At the MS2 level, InPS3 (space group Immm, orthorhombic) (remark: doubtful: it includes the strain energy of another functional's geometry) shows a formation energy from the elements of -0.25 eV atom⁻¹.
According to PBEsol, WMn2Pt (space group P4/mmm, tetragonal) has a density of states within about 0.4 eV of the Fermi energy of 0.880 states/eV per atom, an electron spin polarization in an energy window around E_F of -23.79 %, a highest zone-center phonon frequency of the computed cell of 271.6 cm-1 and a maximum site-projected spin moment of 1.115 Bohr magnetons.
At the vdW-DF3-opt2 level, CsScS2 (space group P6_3/mmc, hexagonal) (-4.5% uniaxial strain along [1-100]) shows an atomic volume of 24.6 A^3/atom.
At the HSEsol level, LaCu (space group P6_3/mmc, hexagonal) (on the lattice of LaIr) (remark: doubtful) shows a mean Fermi velocity ⟨v_F⟩ of 3.690 10⁵ m/s.
At the r²SCAN level, Co4Sb4TeSe3 (space group R3) shows a CBM effective mass of 1.88 mₑ.
According to HSE06, HfIr5Al4 (space group P4/mmm) has a calculated band-gap energy of 0.00 eV.
According to r2SCAN+rVV10, VTa2NbC4 (space group P4/mmm, tetragonal) (remark: doubtful: it includes the strain energy of another functional's geometry) has a formation energy from the elements of -0.63 eV atom⁻¹.
According to GAM, wurtzite aluminium arsenide has a calculated lowest direct bandgap of 1.662 eV. When AlAs (cubic, F-43m) is measured, the smallest direct gap is 2.95 eV.
At the LDA level, Pb2ZnO3 (space group Immm, orthorhombic) shows a calculated lowest direct bandgap of 0.622 eV.
According to PET-OMAD-S (machine-learned potential), CuSc2AsS2 (space group I-4m2, tetragonal) has a compression modulus of 70 GPa.
At the HSE12s level, LaCo2Ag (space group P4/mmm) shows a density of states within about 0.2 eV of the Fermi energy of 0.464 states/eV per atom, an electron spin polarization in an energy window around E_F of -19.20 % and a maximum site-projected spin moment of 1.805 Bohr magnetons.
At the PET-MAD-S 1.6+D3(BJ) (machine-learned potential) level, SiP (space group C2/m) (remark: without LO-TO splitting) shows a highest-frequency Γ mode without LO–TO splitting of 526 cm-1. Experiment gives SiP (Cmc21) a highest zone-centre phonon of 554 cm⁻¹ (polarised Raman).
At the B1WC level, ZnPbP2 (space group I-42d, tetragonal) shows a calculated lowest direct bandgap of 0.534 eV.
At the HSEsol level, Sr2SnTe3 (space group Immm) shows a calculated band-gap energy of 1.52 eV.
According to rev-vdW-DF2, BiAsO4 (space group I41/a) has a lowest zone-centre optic mode frequency (negative when imaginary) of 80.14 cm-1.
At the PET-OMAD-S+D3(BJ) (machine-learned potential) level, PbBrI (space group R-3m, rhombohedral) (-1% biaxial strain in the (0001) plane) (remark: without LO-TO splitting) shows a highest-frequency Γ mode without LO–TO splitting of 138 cm-1.
According to HISS, CrFeCoSn (space group F-43m) has a density of states within about 0.2 eV of the Fermi energy of 0.895 states/eV per atom, an electron spin polarization in an energy window around E_F of -63.41 % and a maximum site-projected spin moment of 4.026 Bohr magnetons.
According to r²SCAN, GaAl3AsSb3 (space group Amm2, orthorhombic) (at 4 GPa) (remark: without LO-TO splitting) has a highest-frequency Γ mode without LO–TO splitting of 375 cm-1.
According to MACE-MPA-0 (machine-learned potential), Cd2Zn2S3Se (space group Cmm2) (remark: without LO-TO splitting) has a highest-frequency Γ mode without LO–TO splitting of 273 cm-1.
According to HSE06+D3(BJ), YInSb2S8 (space group C2/m, monoclinic) has a formation energy from the elements of -0.76 eV atom⁻¹.
According to TPSS, TaTi2Mo3 (space group P4/mmm, tetragonal) has a formation energy from the elements of -0.07 eV atom⁻¹.
At the HSE06 level, Rb2TlKH4 (space group Cmmm, orthorhombic) shows a crystal density of 3.584 g cm⁻³, an avg. NN distance r_NN of 2.876 Å, an a-axis length of 8.172 Å, a b of 11.53 Å, a c-axis lattice parameter of 4.114 Å and a mean bond length between the Tl site and its 6 nearest neighbours of 2.887 Å.
According to HSE06, Cs4Cu3Ag (space group Pmm2, orthorhombic) has a formation energy from the elements of 0.26 eV atom⁻¹.
According to HSE06, LiSb3O4Br2 (space group Amm2, orthorhombic) has a calculated band-gap energy of 2.43 eV.